Simulation summary

Ga3AlN4 [P3m1], +1.2% shear strain between [0001] and [1-100] by PBE0@PBE => calculated min. direct gap 4.137 eV; vs experiment: Ga3AlN4 (alloy, P63mc): band gap 3.95 eV (film, 106 nm, 300 K, spectroscopic ellipsometry)
Ta2LiRbO6 [Amm2, #38], (001)-plane biaxial strain: -3%, cell clamped out of plane by HSE06@PBE => calculated min. direct gap 4.890 eV
orthorhombic ZnSiN2 [Pna21], +2.4% biaxial strain in the (010) plane by HSE06@PBE => calculated min. direct gap 4.790 eV
TiHfPb2O6 [I4/m, #87], (001)-plane biaxial strain: -2.25% by HSE06 (remark: doubtful: the step to a band edge, which was taken from another method's bands, may not hold here) => calculated min. direct gap 3.487 eV